Simulation summary

ordered Sn0.5Ge0.5O2 (space group Cmmm, orthorhombic); DD-r2SCANH with spin-orbit coupling; calculated VBM–CBM gap: 4.1 eV
Mg3Be2O2N2 (space group R-3m, rhombohedral); HSE06 hybrid DFT; calculated VBM–CBM gap: 5.1 eV
VF2 (space group Pbca); r2SCAN meta-GGA; calculated VBM–CBM gap: 2.4 eV
Ag2Mg7Cd4I18Br6 (space group P312, trigonal); HSE06 hybrid DFT; calculated VBM–CBM gap: 3.6 eV
mercury gallium oxide (HgGa2O4) (space group Pnma, orthorhombic); r2SCAN meta-GGA; calculated VBM–CBM gap: 2.0 eV
bismuth hafnium sulfide (BiHf4S3) (space group P-6m2, hexagonal); r2SCAN meta-GGA; calculated VBM–CBM gap: 0.0 eV
yttrium tantalum oxide (Y3TaO7) (space group C2221, orthorhombic); HSE06 hybrid DFT; calculated VBM–CBM gap: 5.2 eV
Li2Mg7H8Te4 (space group I-4, tetragonal); HSE06 hybrid DFT; calculated VBM–CBM gap: 3.2 eV
HgSiO3 (space group R-3); r2SCAN0; calculated VBM–CBM gap: 5.7 eV
Be3V2O8 (space group C2); HSEsol; calculated VBM–CBM gap: 4.7 eV
sodium nickel fluoride (NaNiF5) (space group P212121, orthorhombic); HSE06 hybrid DFT; calculated VBM–CBM gap: 3.4 eV
Ga2As2H2ICl (space group P3m1, trigonal); HSE06+D3; calculated VBM–CBM gap: 1.4 eV
LaBN2 (space group P21, monoclinic); HSE06 hybrid DFT; calculated VBM–CBM gap: 2.9 eV
BaMg2Bi2 intermetallic (space group Pnma, orthorhombic); HSE06 hybrid DFT; calculated VBM–CBM gap: 1.0 eV
zirconium tin oxide (ZrSnO4) (space group Cmmm, orthorhombic); HSEsol; calculated VBM–CBM gap: 4.0 eV
Ag3PSe4 (space group Pmn21, orthorhombic); r2SCAN+rVV10; calculated VBM–CBM gap: 0.8 eV
Bi2Sb2C3H6Te5Cl2 (space group P1, triclinic); HSE06 hybrid DFT; calculated VBM–CBM gap: 0.9 eV
zirconium tungsten nitride (ZrW2N4) (space group Pbcn, orthorhombic); HSE06 hybrid DFT; calculated VBM–CBM gap: 1.2 eV
(NO)(BF4) (space group P212121); HSE06+D3; calculated VBM–CBM gap: 4.9 eV
Tl2Hg3S4 (space group C2/c); HSE06 hybrid DFT; calculated VBM–CBM gap: 2.3 eV [observed: optical gap 2.05 eV (at an unstated temperature)]
Pb2GeTa4O13 (space group P21); r2SCAN meta-GGA; calculated VBM–CBM gap: 2.8 eV
barium zirconium oxide (Ba6ZrO8) (space group Fm-3m, cubic); DD-r2SCANH with spin-orbit coupling; calculated VBM–CBM gap: 5.0 eV
ordered CdSe0.5S0.5 (space group R3m, rhombohedral); HSE06 hybrid DFT; calculated VBM–CBM gap: 1.6 eV
GaSeCl (space group P-3m1); HSE06+D3; calculated VBM–CBM gap: 3.3 eV